DFT results

tetragonal K$_2$MnCoF$_6$ [No. 123], [100] axis strained uniaxially by +2.4% | PET-OMat-S (machine-learned potential) (remark: not the ground state) | strain energy per atom 2.288 meV/atom | uniaxial stress (+ tensile, − compressive) 2.001 GPa
rhombohedral Cs$_2$CdSeSO$_6$ [No. 160], at a pressure of 3 GPa | r2SCAN meta-GGA | a 5.694 Å | unit-cell parameter c 20.21 Å | mass per unit volume 5.138 g/cm³ | mean distance to the closest neighbouring atom 1.947 Å | minimum distance from S to its nearest neighbors 1.537 Å | distance from S to its farthest first-shell neighbor 1.537 Å
AuHO$_2$, 2D form, uniaxial ε = +0.75% along the shortest lattice translation | DFT (PBEsol) (remark: doubtful) | conduction band minimum below the vacuum level 5.2 eV
hexagonal W$_5$MoN$_6$ [No. 187] | SCAN | calculated VBM–CBM gap 0.0 eV
orthorhombic SnO [No. 31], (010) plane strained biaxially by -1% | LAK | calculated VBM–CBM gap 1.8 eV [lab value: unstrained SnO (P4/nmm): band gap = 0.7 eV (indirect, approximate)]
hexagonal La$_2$O$_3$ [No. 164], [1$\bar{1}$00] axis strained uniaxially by +1.5% | DFT (PBEsol) | cell volume per atom 16 Å³ per atom [lab value: unstrained La2O3 (Ia-3): volume = 18.62 Å³/atom (diffraction)]
gray selenium (Se), -3.6% biaxial (10$\bar{1}$0) strain at constant perpendicular cell length | PBE+D3(BJ) | mean distance to the closest neighbouring atom 2.439 Å | minimum distance from Se to its nearest neighbors 2.435 Å | distance from Se to its farthest first-shell neighbor 2.446 Å
orthorhombic ordered Mg$_{0.5}$Zn$_{0.5}$O [No. 26] | DFT (PBE) | E$_f$ -2.1 eV per atom